DFT results

When RbNiF3 (P63/mmc) is measured, the Debye temperature is 325 K (single crystal, calorimetric, low temperature, lattice part after subtracting calculated spin-wave specific heat, ac calorimetry). When cubic RbNiF3 (Pm-3m) is calculated with r2SCAN+U, the highest lattice vibrational frequency is 499 cm-1, the highest longitudinal-optic mode frequency at the Brillouin zone centre is 469 cm-1, the first moment of the normalized phonon density of states is 228 cm-1, the first-moment Debye temperature is 438 K, the largest phonon band gap is 38 cm-1 and the zero-point energy (ZPE) is 42.4 meV atom⁻¹.
We ran r2SCAN+rVV10 on Cu3O2AsF6 (#12) (remark: has imaginary modes; may be too low, without LO-TO splitting) and found that its highest lattice vibrational frequency is 784 cm-1.
When NbO2 (I41/a) is measured, the Debye temperature is 591 K (single crystal, 295 K, from elastic constants, ultrasonic pulse transit times). We ran r2SCAN on NbO2 (#14) and found that its highest lattice vibrational frequency is 770 cm-1, its first moment of the normalized phonon density of states is 365 cm-1, its first-moment Debye temperature is 701 K, its largest phonon band gap is 76 cm-1, its zero-point energy (ZPE) is 68.0 meV atom⁻¹ and its cV(298 K) is 0.456 J g⁻¹ K⁻¹.
When Ni3CdCs4F12 (#166) is calculated with r2SCAN+U, the highest lattice vibrational frequency is 485 cm-1, the first moment of the normalized phonon density of states is 209 cm-1, the first-moment Debye temperature is 402 K, the largest phonon band gap is 31 cm-1, the zero-point energy (ZPE) is 38.9 meV atom⁻¹ and the cV(298 K) is 0.428 J g⁻¹ K⁻¹.